- (1 1 0) MnCoCuAl surface (#99), 4.2 Å thick film: DFT-PBE (remark: not the ground state) work function 4.59 eV
- LiAu3, (111) film, about 9 Å thick, with Al for the outermost Au: DFT (LDA) work function 4.26 eV
- antimony tritelluride, bismuth-for-tellurium substitution (Bi(Te)) (6-fold site) in a sheet, -0.5% in-plane biaxial strain, 8.33% Bi doping: DFT (LDA) work function 4.93 eV
- (1 0 0) PtPdGeSi surface (#31), 7.2 Å thick film: DFT-PBEsol work function 4.74 eV
- (0 0 1) cubic strontium disilicide surface, 8.1 Å thick film: revTPSS work function 3.56 eV
- (1 0 1) RuCuAl₄ surface (#123), 6.7 Å thick film: DFT (r2SCAN) work function 4.33 eV
- TiS (P63/mmc), (10-10) surface, 13.8 Å film: DFT (r2SCAN) work function 3.95 eV
- InCu3O2 (P2), (100) surface, 9.1 Å film: DFT-PBE work function 3.96 eV
- CoCu (C2/m), (100) surface, 4.0 Å film: DFT-PBEsol work function 4.90 eV
- BiSb₃Se₂Te₄, lead-for-antimony substitution (Pb(Sb)) (site 1 of 3) in a sheet, 1 out of 6: DFT-PBEsol work function 5.14 eV
- TlGaSSe (#156), free-standing 2D crystal, N = 3 layers: PBEsol+D3 (remark: doubtful) work function 4.66 eV
- NaBi, (110) thin film, ~12 Å thick ({100} of the parent cubic lattice), outermost Na replaced by Ag: DFT-PBEsol work function 4.49 eV
- titanium(IV) sulfide (#164), free-standing 2D crystal, 1 layer thick: DFT (LDA) work function 5.98 eV
- elemental antimony, (112̄0) thin film, thickness ≈ 11 Å, Bi substituted for the outermost Sb: DFT-PBEsol work function 4.03 eV
- MgP₂TiS₆ (#5), free-standing 2D crystal, N = 2 layers: PBE+D3(BJ) (remark: not the ground state) work function 4.37 eV
- (1 1 0) MnFeNi surface (#107), 8.6 Å thick film: r2SCAN+rVV10 (remark: doubtful) work function 4.47 eV
- (1 0 0) PdNiSi₂ surface (#31), 6.8 Å thick film: DFT (r2SCAN) work function 4.67 eV
- (1 1 0) LaIrP surface (#109), 4.4 Å thick film: DFT (r2SCAN) work function 2.85 eV
- (1 1 0) B3 aluminium antimonide surface, 6.5 Å thick film: DFT-PBEsol work function 4.98 eV; vs observed: work function 4.86 eV ((110) face)
- carbon (#166), free-standing 2D crystal, N = 3 layers: rev-vdW-DF2 (remark: doubtful) work function 4.46 eV; vs observed: C (graphene, P63/mmc): work function 4.39 eV (monolayer, threshold X-PEEM)
- (0001) rhombohedral elemental bismuth surface (#166), 7.7 Å thick film: DFT (LDA) work function 4.42 eV; vs observed: Bi (rhombohedral, R-3m): work function 4.34 eV
- (112̄0) PtAgCu₃ surface (#160), 5.5 Å thick film: DFT-PBE work function 4.48 eV
- (1 1 1) copper surface (#225), 10.3 Å thick film: DFT (r2SCAN) work function 4.85 eV; vs observed: work function 4.94 eV (single crystal, (111) face, clean surface)
- Ti2WSi6, (100) film, about 8 Å thick ({001} on the underlying tetragonal axes), with Ge for the outermost Si: DFT (r2SCAN) work function 4.84 eV